{"formula": "cubic Y2O3", "sg": "Ia-3", "case": "Hf on Y's site, site 24d at 0.28 0 0.25, in the growth that favours it most", "xc": "r2SCAN with HSE06 band edges", "formation energy (charge +1, Fermi level at VBM) [eV]": -4.47}
{"formula": "PdGeSi (75% Si)", "sg": "Pnma, No. 62", "case": "chemically disordered alloy", "xc": "r²SCAN", "mixing enthalpy [meV/atom]": 3.8, "ΔH_mix/[x(1 − x)] [eV per shared site]": 0.040, "density [g/cm³]": 8.00, "excess volume relative to Vegard's law [%]": 0.1}
{"formula": "trigonal zirconium molybdate (ZrMo2O8)", "sg": "P-3m1, No. 164", "case": "(0001) surface plane, O termination above Mo", "xc": "r2SCAN+rVV10", "cleavage energy Ecl [meV Å⁻²]": 31.1, "direction-averaged surface stress (tensile positive) [N/m]": 0.2}
{"formula": "omega-zirconium", "case": "(10-10) surface plane, Zr termination above Zr", "observed": "Zr (P63/mmc): work function 4.05 eV (photoelectric measurement)", "xc": "r²SCAN", "E_vac − EF [eV]": 3.51}
{"formula": "cubic TaZr3C4", "sg": "Pm-3m, No. 221", "xc": "r²SCAN", "nearest-neighbour bond length d(Ta–C) [angstrom]": 2.32, "nearest-neighbour bond length d(Zr–C) [angstrom]": 2.32}
{"formula": "Ag2Te2O7", "sg": "Imma", "case": "(101) surface, ending in half a plane of O over O", "xc": "r²SCAN", "E_vac − EF [eV]": 5.88}
{"formula": "hexagonal scandium selenite (Sc2(SeO3)3)", "sg": "P63/m, No. 176", "case": "Zr on the Sc site (Zr_Sc)", "xc": "r2SCAN with HSE06 band edges", "ε(-/+) − Ev [eV]": 3.96, "Ec − ε(-/+) [eV]": 1.76}
{"formula": "tetragonal AuPd3Fe2", "sg": "P4/mmm, No. 123", "case": "(100) surface plane, 3 Pd termination above Fe2Au", "xc": "r²SCAN", "E_vac − EF [eV]": 4.30}